Simulation summary

beta-GaS [P63/mmc], -1% biaxial strain in the (0001) plane
functional: HSE06@PBE
calculated lowest direct bandgap: 2.709 eV
expt.: unstrained GaS (P63/mmc): smallest direct gap = 2.92 eV (modulated reflectance at room temperature)

ordered In0.4Ga0.6As [C2]
functional: DFT (PBEsol)
formation energy from the elements: -0.26 eV per atom

calcium gallium aluminum arsenide CaGaAl2As [P3m1], uniaxial strain ∥ [0001]: -3%
functional: PET-OMAD-S (machine-learned potential)
E_strained − E_unstrained: 3.631 meV/atom
uniaxial stress σ (positive in tension): -1.782 GPa

vanadium manganese oxide VMn5O8 [C2/m]
functional: r2SCAN meta-GGA
maximum local spin moment: 4.520 Bohr magnetons

spinel CdIn2O4 [Fd-3m], -1% biaxial strain in the (110) plane
functional: DFT (PBE)
E_strained − E_unstrained: 1.851 meV/atom
mean in-plane stress (negative in compression): -2.010 GPa

GeInSbTe4, ultrathin sheet
functional: HSE06 hybrid DFT
remark: doubtful
ionization potential: 5.60 eV

aluminium thiophosphate (AlPS4) [I222], (001) in-plane biaxial strain of +0.8%
functional: DFT-LDA
remark: without LO-TO splitting
ω_max(Γ): 583 cm⁻¹

ordered Ge0.5Si0.5O2 [Cmmm], (001) in-plane biaxial strain of +2%
functional: PBE0@PBE
calculated lowest direct bandgap: 5.539 eV

vanadium(IV) oxide (VO2) [I4/mmm]
functional: MACE-MPA-0 (machine-learned potential)
atomic volume: 24.5 Å³/atom
expt.: VO2 (P21/c): volume = 9.84 Å³/atom (diffraction)

Hf2Zr3TiN6 [P3m1], -2.4% biaxial strain in the (0001) plane
functional: PET-OMAD-S (machine-learned potential)
E_strained − E_unstrained: 15.85 meV/atom
mean in-plane stress (negative in compression): -9.893 GPa

lead zirconium niobium oxide Pb2ZrNbO6 [P4/mmm]
functional: r2SCAN meta-GGA
length of lattice vector a: 5.813 angstrom
c-axis lattice parameter: 4.114 angstrom
D_calc: 8.295 g/cm^3
mean nearest-neighbour distance: 2.202 angstrom
minimum first-shell coordination distance d_min of O: 2.008 angstrom
longest O–X distance (X = first-shell neighbor): 2.103 angstrom

CSi2 [Cm]
functional: PET-MAD-S 1.6 (machine-learned potential)
formation energy from the elements: 0.21 eV per atom

Sn2SSe2Te [P3m1], -1% biaxial strain in the (0001) plane
functional: PBE+D3(BJ)
atomic volume: 25.5 Å³/atom

lanthanum ditelluride (LaTe2) [P6_3/mmc]
functional: DFT-LDA
remark: doubtful: it includes the strain energy of another functional's geometry
E − E(P4/nmm): 382.9 meV/atom

γ-Ge3N4 [Fd-3m]
functional: revTPSS
calculated bandgap energy: 1.90 eV

ordered InGa0.5Al0.5O3 [Cm], shear strain of +4.5% between the [100] and [010] directions
functional: optB88-vdW
remark: doubtful
harmonic mean of the directional hole effective masses: 2.578 mₑ

intermetallic SrZrFe4 [F-43m]
functional: revPBE
N(EF): 1.445 states/eV per atom
spin polarization around the Fermi energy: -46.45 %
maximum local spin moment: 2.174 Bohr magnetons

WMoN2 [P-3m1], -2% biaxial strain in the (0001) plane
functional: DFT (PBE)
remark: doubtful: the k-mesh, or the interpolation on it, may be too coarse
electronic density of states near the Fermi level (within about 0.2 eV): 0.458 states/eV per atom

indium gallium aluminum phosphide InGaAlP3 [P3m1], (11-20) in-plane biaxial strain of +1.5%
functional: DFT (PBEsol)
strain along the (11-20) plane normal: -0.909 %

ZrSi2C3 [P63mc]
functional: DFT (PBEsol)
atomic volume: 12.1 Å³/atom

ordered Cd0.75Zn0.25S0.75Se0.25 [Imm2]
functional: PET-OMat-S (machine-learned potential)
formation energy from the elements: -0.66 eV per atom

C2SiTi [P6_3mc], external pressure of 12 GPa
functional: DFT-LDA
calculated bandgap energy: 0.85 eV

nickelous fluoride (NiF2) [P4_2/mnm], keeping the VF2 lattice
functional: PET-OMat-S (machine-learned potential)
remark: without LO-TO splitting
ω_max(Γ): 408 cm⁻¹

HfO2 [Pca21]
functional: MACE-MPA-0 (machine-learned potential)
bulk modulus B: 208 GPa
expt.: HfO2 (PbCl2 type, Pnma): bulk modulus = 340 GPa

Bi2MnSe2Te2 [R3m], (0001) in-plane biaxial strain of -2%
functional: rev-vdW-DF2
atomic volume: 28.2 Å³/atom

ordered Ba1.5Sr0.5OI2 [Cm], uniaxial strain ∥ [010]: -2.4%
functional: DFT (PBE)
longest O–X distance (X = first-shell neighbor): 2.546 angstrom
mean lateral strain ε_lat: 0.993 %

BCoO4Rh [Pnma]
functional: PBE+U
maximum local spin moment: 2.710 Bohr magnetons

ordered W0.25Mo0.75STe [Pm], +3% biaxial strain in (001), no Poisson relaxation
functional: rev-vdW-DF2
conduction-band effective mass: 0.72 mₑ

CGe4Sn2Zr3 [Imm2]
functional: r2SCAN meta-GGA
D_calc: 5.249 g/cm^3
mean nearest-neighbour distance: 2.516 angstrom
length of lattice vector a: 4.138 angstrom
unit-cell edge length b: 4.144 angstrom
c-axis lattice parameter: 30.02 angstrom
mean first-shell distance at the Zr site: 2.560 angstrom

cadmium tin oxide CdSnO2 [P4mm], keeping the MgSnO2 lattice
functional: HSE06@PBE
calculated bandgap energy: 1.01 eV

Br3Cs2I3Zr [R3m]
functional: r2SCAN meta-GGA
length of lattice vector a: 8.163 angstrom
c-axis lattice parameter: 19.67 angstrom
D_calc: 4.290 g/cm^3
mean nearest-neighbour distance: 3.025 angstrom
minimum first-shell coordination distance d_min of I: 2.891 angstrom
longest I–X distance (X = first-shell neighbor): 2.891 angstrom

iron platinum boride Fe3PtB4 [Imm2]
functional: DFT (PBE)
remark: doubtful: it includes the strain energy of another functional's geometry
formation energy from the elements: -0.18 eV per atom